Calculations on Sr2InBiO2Te3 (Cm, #8) with mTASK yield a calculated E_gap of 1.04 eV.
With WC, we obtain for Ba3GeS4 (P4/mmm) a calculated E_gap of 1.35 eV.
Calculations on SrPdBr6 (strontium palladium bromide) (R-3, #148) with HSE06 yield a calculated E_gap of 1.87 eV.
Calculations on HfZr2S5Te (P1) (-1% biaxial strain in the (001) plane) with LC-ωPBE yield a calculated E_gap of 5.72 eV.
With HSE06, we obtain for the Pu-Tl compound PuTl3 (Pm-3m, #221) (+4.5% (111) biaxial strain, out-of-plane dimension fixed) a calculated E_gap of 0.00 eV.
With r2SCAN0, we obtain for PS2 (C2, #5) (using the AsS2 cell parameters) a calculated E_gap of 3.55 eV.
With revTPSS, we obtain for Au2RuBr6 (R-3) a calculated E_gap of 0.00 eV.
With LDA, we obtain for Mo2As3 (molybdenum arsenide) (C2/m, #12) (-0.8% biaxial strain parallel to (001)) a calculated E_gap of 0.00 eV.
With optB88-vdW, we obtain for Ag4CuAuNb2Te8 (I-4m2, #119) (under 4.5 GPa) a calculated E_gap of 0.92 eV.
With RS-DDH, we obtain for CS14 (R-3m, #166) (under 4 GPa) a calculated E_gap of 3.56 eV.
With HISS, we obtain for Ga7P2As4Sb (R3m, #160) a calculated E_gap of 0.86 eV.
Calculations on YHfNO2 (I2_12_12_1, #24) (under 5 GPa) with r²SCAN yield a calculated E_gap of 2.96 eV.
Calculations on Ca4MgZn3Ge4 (calcium magnesium zinc germanide) (Imm2, #44) (using the Ba4MgZn3Ge4 cell parameters) with HSE06 yield a calculated E_gap of 0.00 eV.
With LDA, we obtain for Sn3Ge3SeS3Te2 (P1, #1) (ordered, space group P1, 38% unlike pairs) a calculated E_gap of 0.00 eV.
Calculations on PbTi2HfO6 (lead titanium hafnium oxide) (Fm-3m, #225) (under 8 GPa) with optB86b-vdW yield a calculated E_gap of 0.00 eV.
With vdW-DF2, we obtain for ScRuIn5 (P4/mmm) a calculated E_gap of 0.00 eV.
With HSE06, we obtain for Co4SSe2Te (C222, #21) a calculated E_gap of 0.00 eV.
With r²SCAN, we obtain for Si5Ge6C (Pm, #6) (under 3 GPa) a calculated E_gap of 0.00 eV.
Experiment gives Sc2O3 (Ia-3) a band gap of 5.7 eV. With HSE06, we obtain for B-type scandium oxide (C2/m, #12) a calculated E_gap of 5.26 eV.
In the lab, ScGe2 (Cmcm) shows a band gap of 0 eV (a metal, no gap). With r²SCAN, we obtain for scandium digermanide (Cmcm, #63) a calculated E_gap of 0.00 eV.
Calculations on Ti3MoCo2Si2Ge (Ima2) with HSE06 yield a calculated E_gap of 0.00 eV.
Calculations on MnB4 (Immm) (+4.5% shear strain between [001] and [100]) with r²SCAN yield a calculated E_gap of 0.00 eV.
As measured, unstrained SnS (orthorhombic distorted rocksalt) has a band gap of 1.1 eV. Calculations on SnS (P21/m) (+2% biaxial strain in the (001) plane) with TASK yield a calculated E_gap of 1.31 eV.
With r²SCAN, we obtain for the Ti-Cr-Ga compound TiCr5Ga2 (P-4m2, #115) (+3% [100] uniaxial strain) a calculated E_gap of 0.00 eV.
Calculations on In5BP2As4 (P4mm, #99) with HSE06 yield a calculated E_gap of 0.00 eV.
Calculations on As2SeS2O2 (C2/c, #15) with r2SCAN+rVV10 yield a calculated E_gap of 1.24 eV.
Calculations on InGa3PSb3 (Pmm2, #25) with HSE06 (remark: doubtful) yield a calculated E_gap of 0.26 eV.
When SnO2 (P42/mnm) is measured, the band gap is 3.6 eV (n-type). Calculations on tin dioxide (Fd-3m, #227) (-3.6% [110] uniaxial strain) with PBEsol yield a calculated E_gap of 1.90 eV.
Calculations on the V-Mo compound V3Mo4 (I4/mmm, #139) (-0.75% biaxial strain parallel to (110)) with PBEsol yield a calculated E_gap of 0.00 eV.
Measurements on GaAs0.5Sb0.5 (alloy, F-43m) find a band gap of 0.81 eV. With LDA, we obtain for Ga2SbAs (Pmn2_1, #31) (remark: doubtful: a label or description may not fit the structure that was computed) a calculated E_gap of 0.28 eV.
Calculations on NbNi2Pt3Al2 (P3m1) with LDA (VWN) yield a calculated E_gap of 0.00 eV.
With PBEsol, we obtain for the Sr-Fe-Sn compound SrFeSn3 (I4mm, #107) a calculated E_gap of 0.00 eV.